First-principles data

Task: estimate the r2SCAN result for monoclinic C3NbTi5 (C2/m) (NM calculation).
Answer: volume per atom 13.4 Å³/atom

Task: estimate the r2SCAN+rVV10 result for rhombohedral Bi3O6Y (R-3).
Answer: volume per atom 16.9 Å³/atom

Task: estimate the r2SCAN result for tetragonal MnOSbSm (P4/nmm).
Answer: volume per atom 20.3 Å³/atom

Q: What does LDA give for tetragonal HfN4Sc4 (I4/m)?
A: The volume per atom is 12.2 Å³/atom.

Task: estimate the r2SCAN+D4 result for Bi3Te4 (R-3m).
Answer: volume per atom 34.8 Å³/atom

Task: estimate the r2SCAN result for monoclinic ReS32Ti15 (Cm).
Answer: volume per atom 19.6 Å³/atom

Task: estimate the r2SCAN+rVV10 result for monoclinic NiOsSb4 (C2/m).
Answer: volume per atom 21.4 Å³/atom

Q: What does r2SCAN+rVV10 give for tetragonal LaOSbZn (P4/nmm)?
A: The volume per atom is 21.1 Å³/atom.

Q: What does r2SCAN give for Y4HfN4 (I4/m)?
A: The volume per atom is 15.7 Å³/atom.

Task: estimate the r2SCAN+rVV10 result for Ca3Zn3Te2O12 (Ia-3d).
Answer: volume per atom 12.3 Å³/atom
When it is measured, the volume is 12.60 Å³/atom (diffraction).

Q: What does r2SCANh give for rhombohedral Ba3BiNbO8 (R3m) (NM calculation)?
A: The volume per atom is 17.9 Å³/atom.

Task: estimate the r2SCAN+rVV10 result for fluorite-type mercury difluoride.
Answer: volume per atom 14.1 Å³/atom
Measurements on HgF2 (Fm-3m) find a volume of 14.17 Å³/atom (diffraction).